La2ScInO6 [P2_1/c, No. 14] (+2.4% biaxial strain in the (001) plane) was studied in HSEsol, where its calculated band gap equals 5.6 eV.

Within LAK, Nb2Pt3SSe9 [P3m1, No. 156] is found to have a calculated band gap of 0.0 eV.

vacancy-ordered double perovskite rubidium hexachlorotellurate [Fm-3m, No. 225] was studied in HSE06, where its calculated band gap equals 3.5 eV. As measured, Rb2TeCl6 (Fm-3m) has an optical gap of 2.38 eV (300 K, diffuse reflectance).

GaTaTe4 [P2/m, No. 10] (on the lattice of GaVTe4) was studied in HSE06, where its calculated band gap equals 0.0 eV.

HgCdSe2 [P3m1, No. 156] (on the lattice of HgZnSe2) was studied in RPBE, where its calculated band gap equals 0.0 eV.

C [Fd-3m] was studied in GW (G0W0@PBE), where its calculated band gap equals 5.5 eV. Experiment gives it a band gap of 5.47 eV (diamond II).

Within WC, ZrTi3O8 [Immm, No. 71] (+2% biaxial strain in the (001) plane) is found to have a calculated band gap of 1.8 eV.

Within PBE0, Al4SbAs3 [P3m1, No. 156] (on the lattice of Ga4SbAs3) is found to have a calculated band gap of 2.1 eV.

Within HSE06@PBE, InGa3O6 [R3, No. 146] is found to have a calculated band gap of 3.4 eV. Experiment gives (In0.25Ga0.75)2O3 (alloy) a band gap of 4.55 eV (film).

Within r2SCAN, Ge3Si [Pmn2_1, No. 31] (+0.75% uniaxial strain along [001]) is found to have a calculated band gap of 0.3 eV.

Ru2Sn3 [P-4c2] was studied in PBEsol, where its calculated band gap equals 0.0 eV.

Within HSEsol, K2GeO3 [C2/c] is found to have a calculated band gap of 4.1 eV.